First-principles data

## β-AgI (space group P6_3mc)
r2SCAN+D3 results
a: 4.611 Å
lattice constant c: 7.550 Å
lab value: a = 4.596, c = 7.5 Å (iodargyrite, zincite type, 298 K, X-ray diffraction)

## delafossite CuAlO2 (space group R-3m)
PBE results
a: 2.882 Å
lattice constant c: 17.094 Å
lab value: a = 2.86 Å (delafossite)

## Ce7Ni3 (space group P6_3mc)
r2SCAN+rVV10 results
remark: it relaxed far from the starting structure
a: 9.372 Å
lattice constant c: 5.924 Å

## monoclinic Ba2O4Ti
LDA results
a: 6.028 Å
b: 7.533 Å
lattice constant c: 11.581 Å
angle β between lattice vectors a and c: 117.22 °

## orthorhombic GeS2
PBEsol results
a: 11.512 Å
b: 22.520 Å
lattice constant c: 7.301 Å
lab value: a = 11.66, b = 22.34, c = 6.86 Å (diffraction, on the paper's own axes)

## B11 AgZr
vdW-DF3-opt2 results
a: 3.469 Å
lattice constant c: 6.563 Å
lab value: a = 3.471, c = 6.603 Å (B11)

## B2 RuAl (space group Pm-3m)
r2SCANh results
a: 2.972 Å
lab value: a = 2.992 Å (diffraction)

## tetragonal Mn2B (space group I4/mcm)
revPBE+D3 results
a: 5.019 Å
lattice constant c: 4.097 Å
lab value: a = 5.15, c = 4.21 Å (CuAl2 type (C16))

## OsO2 (space group P42/mnm)
revTPSS results
a: 4.475 Å
lattice constant c: 3.211 Å
lab value: a = 4.51, c = 3.19 Å (tetragonal)

## Cl4OW (space group I4)
LDA results
a: 8.160 Å
lattice constant c: 3.815 Å
lab value: a = 8.48, c = 3.995 Å (crystal structure determination)

## hexagonal HoMnO3 (space group P6_3cm)
HSEsol results
a: 6.037 Å
lattice constant c: 11.291 Å
lab value: a = 6.134, c = 11.406 Å (hexagonal, polycrystal, 298 K, X-ray diffraction)

## KO10V4 (space group Cmcm)
revPBE+D3 results
a: 3.669 Å
b: 11.447 Å
lattice constant c: 19.119 Å
lab value: a = 3.678, b = 11.612, c = 18.633 Å (diffraction, on the paper's own axes)